DFT (LDA) run on NaAlSe2 (space group P-3m1) finished: static dielectric constant = 12.6
hybrid DFT (HSE06) run on paratellurite (TeO2), +3% (001) biaxial strain, out-of-plane dimension fixed finished: electron effective mass = 0.87 electron masses
hybrid DFT (HSE06) run on Cu4Cd2HfSnS8 (space group Amm2) finished: lattice constant a = 7.960 Å, lattice constant b = 7.957 Å, lattice constant c = 10.85 Å, density = 4.990 g/cm³, mean distance to the nearest neighbour = 2.377 Å, shortest distance from Hf to its first shell of neighbours = 2.395 Å
rVV10 run on C28H20N2O2S2 (space group P21/c), under 1.5 GPa pressure (remark: without LO-TO splitting) finished: highest zone-center phonon = 3181 cm⁻¹
rMS-RPBEl run on Fe6GaTl (space group P4/mmm), +1.5% isotropic strain within the (001) plane finished: theoretical band gap = 0.00 eV
MACE-MPA-0 (machine-learned potential) run on Nb4CoPtAl6 (space group P-3m1), -0.8% isotropic strain within the (0001) plane finished: volume = 15.4 Å³ per atom
BEEF-vdW run on CsMnFeO6 (space group P-31m) (remark: not the ground state) finished: density of states within about 0.4 eV of the Fermi level = 0.425 states/eV per atom, spin polarisation near the Fermi level = 63.70 %, largest spin moment on one atom = 1.824 μB
DFT (r2SCAN) run on La2YO2 (space group I4/mmm) finished: lattice constant a = 4.052 Å, lattice constant c = 17.95 Å, density = 4.494 g/cm³, mean distance to the nearest neighbour = 2.703 Å, shortest distance from Y to its first shell of neighbours = 4.052 Å, longest distance from Y to its first shell of neighbours = 4.345 Å
rVV10 run on C3H8ClNO4 (space group P21/c), under 2 GPa pressure (remark: doubtful) finished: hole mass (harmonic mean over directions) = 4.334 m_e
DFT-PBEsol run on HfNi6Al (space group Amm2) finished: theoretical band gap = 0.00 eV
hybrid DFT (HSE06) run on rhombohedral LaGaO3 (space group R-3c), under 4.5 GPa pressure finished: theoretical band gap = 5.76 eV; vs experimental value: LaGaO3 (Pnma) at ambient pressure: band gap 4.4 eV
hybrid DFT (HSE06) run on Sr2Cu2MgO2Se2 (space group I4/mmm), under 16 GPa pressure finished: electron effective mass = 0.40 electron masses
PET-OMat-S (machine-learned potential) run on SmAgGe (space group Cmc21) finished: elastic Debye temperature = 264.7 K
hybrid DFT (HSE06) run on InB3N3P (space group Amm2) finished: density of states within about 0.2 eV of the Fermi level = 0.210 states/eV per atom
DFT (r2SCAN) run on PdPtCoTe6 (space group P312) finished: density of states within about 0.2 eV of the Fermi level = 0.293 states/eV per atom
GW (G0W0 from r2SCAN) run on Bi4Te4SeS (space group P2/m), -0.75% strain applied along the [010] axis finished: theoretical band gap = 0.73 eV
DFT-PBEsol run on rock-salt InAs (space group Fm-3m) finished: volume = 22.6 Å³ per atom; vs experimental value: InAs (F-43m): volume 27.79 Å³/atom (diffraction)
mTASK run on Cs2PtF5 (space group P4/mmm) finished: refractive index at 193 nm = 1.682, extinction coefficient at 193 nm = 0.080
GW (G0W0 from r2SCAN) run on CsRhS2 (space group R-3m) finished: theoretical smallest direct gap = 2.027 eV
optPBE-vdW run on CdTiO3 (space group I4/mcm) finished: formation energy = -2.42 eV per atom; vs experimental value: CdTiO3 (phase not stated): formation enthalpy -1231 kJ/mol (298 K)
DFT (LDA) run on ScPS2Se2 (space group P1) finished: hole mass (harmonic mean over directions) = 1.056 m_e
DFT (r2SCAN) run on YFeCd5 (space group P4/mmm), -0.8% isotropic strain within the (110) plane (remark: not the ground state) finished: theoretical band gap = 0.00 eV
DFT (LDA) run on FeCo2Ni (space group P2/m) finished: density of states within about 0.2 eV of the Fermi level = 1.043 states/eV per atom, mean Fermi velocity = 2.630 10⁵ m/s, spin polarisation near the Fermi level = -28.32 %, largest spin moment on one atom = 2.361 μB
MN15-L run on Sc2InS (space group R-3m) finished: theoretical band gap = 0.00 eV